We ran r2SCAN shifted to the HSE06 gap on cubic francium tantalum nitride (FrTaN2) in Fd-3m, #227 and found that its refractive index at long wavelengths is 2.36, its electronic permittivity is 5.56, its refractive index at 589 nm is 2.53, its Abbe number is 9.3, its onset of direct absorption at 1 per μm is 3.13 eV and its computed onset above band gap is 0.02 eV.

When trigonal BiTeBr in P3m1, #156 is calculated with r2SCAN+rVV10, the distance to the next valence band is 0.56 eV.

We ran r2SCAN meta-GGA on rhombohedral intermetallic Mg2Ag4In3 in R-3m, #166 and found that its mean Bader basin volume (Mg) is 6.8 Å³, its mean Bader basin volume (Ag) is 24.3 Å³ and its mean Bader basin volume (In) is 23.8 Å³.

We ran r2SCAN+U shifted to the HSE06 gap on triclinic Ca2MgFe(CO3)4 in P-1, #2 and found that its refractive index at long wavelengths is 1.69, its electronic permittivity is 2.85, its refractive index at 589 nm is 1.71, its birefringence at long wavelengths is 0.200, its birefringence at 589 nm is 0.212 and its Abbe number is 53.

When orthorhombic lutetium nickel boride (LuNiB4) in Pbam, #55 is calculated with r2SCAN meta-GGA, the mean Bader basin volume (Lu) is 11.8 Å³, the mean Bader basin volume (Ni) is 9.8 Å³ and the mean Bader basin volume (B) is 8.4 Å³.

We ran r2SCAN meta-GGA on PaTcO5 in C2/c and found that its computed band gap with spin-orbit coupling is 0.00 eV.

When Ti4ZnAlN2 in P-6m2 is calculated with r2SCAN meta-GGA, the states at the Fermi level is 0.38 per eV per atom.

When Rb2Pb2TeO6 in C2/m is calculated with r2SCAN meta-GGA, the volume is 19.5 Å³/atom.

We ran r2SCAN+U on Ba3FeO4 in R-3c and found that its energy above hull is 0.0 meV/atom and its density is 5.86 g/cm³.

When monoclinic Sr2SiSe4 in P2_1/m, #11 is calculated with r2SCAN+rVV10, the energy of formation is -1.62 eV/atom.

When triclinic BaLaZnRuO6 in P1, #1 is calculated with r2SCAN shifted to the HSE06 gap, the refractive index at long wavelengths is 2.38, the electronic permittivity is 5.65, the refractive index at 589 nm is 2.53, the birefringence at long wavelengths is 0.022, the birefringence at 589 nm is 0.041 and the onset of direct absorption at 1 per μm is 2.77 eV.

We ran r2SCAN meta-GGA on tetragonal intermetallic Y5AuGa4 in P4/mmm, #123 (remark: metallic, and in good metals electrons carry most of the heat) and found that its bulk over shear modulus is 2.11, its longitudinal sound speed is 4.24 km/s, its transverse sound speed is 2.28 km/s, its mean sound speed is 2.55 km/s, its Debye temperature is 268 K and its minimum lattice thermal conductivity is 0.61 W/(m K).

When CuAlS2 (I-42d) is measured, the band gap is 3.5 eV (optical absorption and thermoreflectance). When CuAlS2 (chalcopyrite, I-42d) is measured, the band gap is 3.6 eV. When CuAu-ordered CuAlS2 is calculated with HSE06 hybrid DFT, the computed least direct gap is 2.76 eV and the computed band gap with spin-orbit coupling is 2.73 eV.

We ran r2SCAN meta-GGA on monoclinic intermetallic Ti4TaIr in C2/m, #12 and found that its states at the Fermi level is 1.08 per eV per atom.

We ran r2SCAN+rVV10 on orthorhombic BaCaMgSbAs in Cmc2_1, #36 and found that its electrons per atom (filled shells, As 4s) is 1.8, its band centre from the valence band top (filled shells, As 4s) is -9.87 eV, its electrons per atom (filled shells, As 4p) is 5.0 and its band centre from the valence band top (filled shells, As 4p) is -1.74 eV.

We ran r2SCAN meta-GGA on tetragonal barium strontium titanium nitride (BaSrTi2N4) in P4mm, #99 and found that its mean Bader charge (Ba) is 1.38 e, its mean Bader charge (Sr) is 1.50 e, its mean Bader charge (Ti) is 1.96 e and its mean Bader charge (N) is -1.70 e.

We ran r2SCAN+rVV10 on cubic tin vanadium telluride (SnV4Te8) in F-43m, #216 and found that its magnetisation is 0.25 T and its spin polarisation at Fermi level is 87 %.

When PbFCl-type SmOCl is calculated with r2SCAN meta-GGA, the field gradient Vzz (O) is 0.173 ×10²¹ V/m², the field gradient's asymmetry (O) is 0.00, the quadrupole coupling size (O) is 0.107 MHz, the highest NQR line (O) is 0.032 MHz, the field gradient Vzz (Cl) is -0.39 ×10²¹ V/m² and the field gradient's asymmetry (Cl) is 0.00.

We ran HSE06 hybrid DFT on monoclinic RbLaTe2O8 in C2/c, #15 and found that its computed least direct gap is 4.08 eV, its computed band gap with spin-orbit coupling is 4.03 eV and its computed least direct gap with spin-orbit coupling is 4.09 eV.

We ran r2SCAN+rVV10 on monoclinic strontium zirconium bromide (SrZrBr6) in C2/m, #12 and found that its nearest neighbours (Zr–Br) is 2.61 Å and its nearest neighbours (Sr–Br) is 3.02 Å.

We ran r2SCAN meta-GGA on Y3ZrCo8 in R3m and found that its electrons per atom (filled shells, Y 4d) is 2.4, its band centre from the Fermi level (filled shells, Y 4d) is -2.46 eV, its electrons per atom (filled shells, Zr 4d) is 3.1, its band centre from the Fermi level (filled shells, Zr 4d) is -2.42 eV, its electrons per atom (filled shells, Co 3d) is 7.8 and its band centre from the Fermi level (filled shells, Co 3d) is -2.21 eV.

We ran r2SCAN shifted to the HSE06 gap on orthorhombic chromium thorium selenide (CrThSe3) in Pnma, #62 and found that its computed onset above band gap is 0.32 eV, its onset of direct absorption at 10 per μm is 2.09 eV, its direct absorption at 589 nm is 11 per μm and its efficiency of an ideal solar cell 0.5 μm thick by direct absorption is 19.6 %.

When tetragonal MgMnSi4O10 in P4/ncc, #130 is calculated with r2SCAN+U, the nearest neighbours (Si–O) is 1.60 Å, the nearest neighbours (Mg–O) is 2.07 Å and the nearest neighbours (Mn–O) is 2.12 Å.

When cubic intermetallic ScMgRhIr in F-43m, #216 is calculated with r2SCAN meta-GGA, the mean Bader charge (Sc) is 1.60 e, the mean Bader charge (Mg) is 1.60 e, the mean Bader charge (Rh) is -1.27 e and the mean Bader charge (Ir) is -1.94 e.